First-principles data

GeV4S8 [F-43m]; r2SCAN; volumetric mass density 3.77 g/cm³; decomposition energy ΔEd (compound minus competing phases) 3 meV per atom; cohesive energy of the solid 4.59 eV per atom; vs lab value: density = 3.932 g/cm³ (cubic, calculated from X-ray cell)
rhombohedral AlAsCa2S2 [R3m, rhombohedral]; r2SCAN; volumetric mass density 2.94 g/cm³; decomposition energy ΔEd (compound minus competing phases) 51 meV per atom; cohesive energy of the solid 4.55 eV per atom
orthorhombic AgInTe2 [Cmmm, orthorhombic]; HSE06; calculated Eg^dir 0.72 eV; vs lab value: AgInTe2 (I-42d): smallest direct gap = 1.12 eV (300 K, absorption)
tetragonal Fe10Si7Ti3 [I4/mmm, tetragonal]; r2SCAN; ΔHf -0.4 eV per atom
orthorhombic As4Ba3La2 [Cmcm, orthorhombic], spin-unpolarized; r2SCAN+rVV10; atomic volume 33 Å3/atom
rhombohedral Eu2I6Pb [R-3m, rhombohedral]; r2SCAN+rVV10; atomic volume 43 Å3/atom
tetragonal PdPrSb2 [P4/nmm, tetragonal]; r2SCAN+rVV10; atomic volume 25 Å3/atom; vs lab value: volume = 24.59 Å³/atom (diffraction)
Cs2AgVS4 [Fddd]; r2SCAN+rVV10; magnetic moment per atom 0.0 μB/atom
monoclinic CrLiO3V [C2/m, monoclinic]; PBE+U; max. atomic moment 2.45 μB; spontaneous magnetization 0.61 T; energy by which FM order is favored over the best competing order -148 meV per magnetic atom
hexagonal BMg3N3 [P63/m, hexagonal]; a learned potential, at 300 K with vibrations, on a structure that the potential relaxed and DFT didn't; mean atomic volume at room temperature from a machine-learned force field with lattice vibrations 12.89 Å3/atom; vs lab value: BMg3N3 (P63/mmc): volume = 12.46 Å³/atom (diffraction)
ThNiIn [P-62m]; r2SCAN; magnetic moment per atom 0.0 μB/atom
monoclinic F4O2P2 [P21, monoclinic]; r2SCAN+D4; calculated bandgap 5.8 eV
monoclinic CH2PN [Cm, monoclinic]; r2SCAN+D4; ΔHf 0.2 eV per atom
rhombohedral Al2MnNiO6 [R3, rhombohedral]; r2SCAN+U; volumetric mass density 4.89 g/cm³; decomposition energy ΔEd (compound minus competing phases) 28 meV per atom
triclinic Li47N11Te7 [P1, triclinic]; r2SCAN; volumetric mass density 2.75 g/cm³; decomposition energy ΔEd (compound minus competing phases) 27 meV per atom; cohesive energy of the solid 2.88 eV per atom
thiospinel CoNi2S4 [Fd-3m, cubic]; r2SCAN; ΔHf -0.5 eV per atom
cubic As6Mg4Ru7 [Im-3m, cubic]; PBE; ΔHf -0.3 eV per atom
tetragonal BaMnO4 [I41/a, tetragonal]; r2SCAN; calculated bandgap 0.0 eV
rhombohedral AlHo3S6 [R3, rhombohedral]; r2SCAN; ΔHf -2.0 eV per atom
triclinic Ag2AlO4Si [P1, triclinic]; r2SCAN; ΔHf -2.1 eV per atom
cubic BaFeLaO6Ti [F-43m, cubic]; r2SCAN+U; current spin polarization P (maximized over direction) 0.0 %; max. AM spin splitting 0.00 eV; mean altermagnetic spin-splitting energy ⟨ΔE⟩ 0.000 eV
hexagonal Cl3CsV [P63/mmc, hexagonal]; r2SCAN; volumetric mass density 3.48 g/cm³; decomposition energy ΔEd (compound minus competing phases) -68 meV per atom; cohesive energy of the solid 3.88 eV per atom
rhombohedral MnNa4Ni3O8 [R-3m, rhombohedral]; r2SCAN (remark: the magnetic order is undecided); max. atomic moment 2.53 μB; spontaneous magnetization 0.07 T; absolute spin polarisation at the Fermi level 79 %; energy by which FM order is favored over the best competing order -3 meV per magnetic atom
Hg2As3Br [C2/c]; DD-RSH-CAM with spin-orbit coupling; calculated bandgap 1.4 eV